KCs4CuO2Se (P4/mmm) by GW (G0W0@r2SCAN) -> calculated minimum vertical band gap 1.925 eV
BaBe2PAs (I4mm) by WC (remark: doubtful: the gap is so narrow that the bands may be crossed or inverted) -> calculated minimum vertical band gap 0.133 eV
Sr4SbBiO (I4mm) by r2SCAN0+SOC -> calculated minimum vertical band gap 2.163 eV
CuTl3As2Se2 (P-4m2) by SCAN0 (remark: doubtful: the k-mesh, or the interpolation on it, may be too coarse) -> calculated minimum vertical band gap 0.433 eV
rutile titanium(IV) oxide by HISS -> calculated minimum vertical band gap 4.196 eV; vs experiment: smallest direct gap 3.2 eV (rutile)
Mg2CdP2 (P3m1) by SCAN -> calculated minimum vertical band gap 1.456 eV
TiPtSi (F-43m), +0.5% biaxial strain in the (001) plane by DD-RSH-CAM -> calculated minimum vertical band gap 2.478 eV
B3N2P (Imm2), (100) plane strained biaxially by -1.5%, remaining dimensions unchanged by DFT-HSE06 -> calculated minimum vertical band gap 1.706 eV
ordered Mg0.5Hg0.5O (R-3m), 8 GPa by DFT-PBEsol -> calculated minimum vertical band gap 2.210 eV
Au2AsPO8 (C2), uniaxially strained by +3.6% along [010], zero transverse strain by DD-RSH-CAM -> calculated minimum vertical band gap 5.369 eV
BTeF (Amm2) by mBEEF -> calculated minimum vertical band gap 2.162 eV
Tl2AgRhH6 (P-3m1) by OFR2 -> calculated minimum vertical band gap 1.982 eV
Ca3SeC3 (Cmmm), +1.5% uniaxial strain parallel to [010] by PBEsol+D4 -> calculated minimum vertical band gap 0.402 eV
AgAuS (P2_1/m), biaxially strained by +2% in the (100) plane by rVV10 -> calculated minimum vertical band gap 0.492 eV
TaOs2In (Fm-3m) by HSE12s (remark: doubtful) -> calculated minimum vertical band gap 1.143 eV
β-gallium sesquioxide (C2/m), 15 GPa by DFT (LDA) -> calculated minimum vertical band gap 2.826 eV; vs experiment: Ga2O3 (β, C2/m) at ambient pressure: smallest direct gap 4.9 eV (ARPES)
Ag3NbS2TeSe (Cm), biaxially strained by +2% in the (001) plane by DFT-r2SCAN -> calculated minimum vertical band gap 1.917 eV
Cu2ZnSnSeTe3 (Cm) by HISS (remark: doubtful) -> calculated minimum vertical band gap 0.959 eV
GaAl2As3 (C222) by DFT (LDA) -> calculated minimum vertical band gap 1.304 eV
In2Ga2P3Bi (Cmm2) by M06-SX -> calculated minimum vertical band gap 0.293 eV
ordered MoSSe0.5Te0.5 (Cm), biaxially strained by -1% in the (100) plane by SG4 -> calculated minimum vertical band gap 1.266 eV
NaCl-type baria by LC-ωPBE -> calculated minimum vertical band gap 8.495 eV; vs experiment: smallest direct gap 3.98 eV (NaCl type, single crystal, 2 K, direct gap at X point)
LaTeF (P6_3/mmc) by r2SCAN0 -> calculated minimum vertical band gap 2.586 eV
w-boron monoarsenide, -1.5% uniaxial strain parallel to [0001] by CAM-B3LYP -> calculated minimum vertical band gap 5.802 eV; vs experiment: unstrained BAs (zinc blende, F-43m): smallest direct gap 4.12 eV (300 K, spectroscopic ellipsometry)